* Al2 As1 In2 N2 P1 [Pmm2], (100) plane strained biaxially by +1%: PBEsol density of states N(E) averaged over approximately EF ± 0.2 eV 0.227 states/eV per atom, energy relative to the unstrained structure 1.420 meV atom⁻¹, mean biaxial stress (tension positive) 1.260 GPa
* Mo1 Nb2 V1 [Fm-3m]: MS0 density of states N(E) averaged over approximately EF ± 0.2 eV 1.232 states/eV per atom, mean Fermi velocity ⟨vF⟩ 4.893 10⁵ m/s
* WC-type NbN [P-6m2], +4.5% shear strain between [11-20] and [1-100]: AM05 (remark: doubtful) isotropically averaged Drude plasma energy 2.026 eV; vs lab value: NbN (Fm-3m): plasma energy 10.6 eV (film, ellipsometry)
* Mo1 Pd1 Ti1 Zr1 [F-43m]: EAM (force field) lowest zone-centre optic mode frequency (negative when imaginary) 157.5 1/cm
* potassium arsenide [P63/mmc]: GW (G0W0@PBE) calculated energy gap 0.48 eV
* Al1 C1 Ta1 Zr1 [P63mc]: LDA formation enthalpy -0.66 eV/atom
* NbMo2Ir [Ama2]: PBEsol density of states N(E) averaged over approximately EF ± 0.2 eV 1.070 states/eV per atom, G_Hill 116.5 GPa, modulus of elasticity (Hill average) 306.9 GPa, ν (Hill average) 0.317, isotropic aggregate VP 5.854 km s⁻¹, S-wave velocity of the polycrystalline material 3.028 km s⁻¹
* W2NiAl3 [R-3m]: PET-OMat-S (machine-learned potential) volume 14.0 Å³/atom
* silicon monotelluride [Cmc21], (010) plane strained biaxially by -1%: PBEsol on HSE06 bands + spin-orbit coupling electron mobility (directional average, 300 K) 396.1 cm2/V·s, 300 K electron mobility averaged within the strain plane 381.0 cm2/V·s, out-of-plane electron mobility at room temperature under in-plane strain 426.3 cm2/V·s, Tr(μh)/3 at room temperature 16.97 cm2/V·s, average hole drift mobility in the plane of strain at room temperature 19.25 cm2/V·s, 300 K hole mobility in the direction normal to the strained plane 12.41 cm2/V·s
* As1 Ga1 In1 N1 [Pmn21], (001) plane strained biaxially by -3%: MS1 calculated energy gap 0.00 eV
* Ni2 Pd1 Ru1 [P4/mmm], lattice parameters set to MnPdNi2 values: r²SCAN+rVV10 (remark: doubtful: the cells may be in different spin or electronic states, so their differences needn't come from the stated change) density of states N(E) averaged over approximately EF ± 0.2 eV 0.995 states/eV per atom, mean Fermi velocity ⟨vF⟩ 3.030 10⁵ m/s
* vacancy-ordered double perovskite Rb2PtCl6 [Fm-3m]: r²SCAN (remark: without LO-TO splitting) highest phonon wavenumber at q = 0 (without LO–TO splitting) 339 1/cm
* L10 manganese aluminum, ε_[100] = -0.5%, uniaxial: r²SCAN+SOC density of states N(E) averaged over approximately EF ± 0.2 eV 0.505 states/eV per atom, largest single-site spin moment (m_max) 2.850 μ_B, largest orbital moment magnitude on any atom 0.012 μ_B; vs lab value: unstrained MnAl (τ, P4/mmm): ordered moment 1.94 μB (for Mn)
* tantalum monosulfide [P63/mmc]: LDA (remark: without LO-TO splitting) highest phonon wavenumber at q = 0 (without LO–TO splitting) 403 1/cm
* Ca3Ga2O6 [I4/mmm]: r²SCAN+D3(BJ)-ATM static relative permittivity 31.0
* MgTaIr2 [P4/mmm]: r²SCAN mass density 15.68 g/cm3, mean nearest-neighbor separation 2.729 Å, lattice parameter a 3.006 Å, c-axis length 6.909 Å, avg. NN distance at the Ir site (14 neighbors) 2.918 Å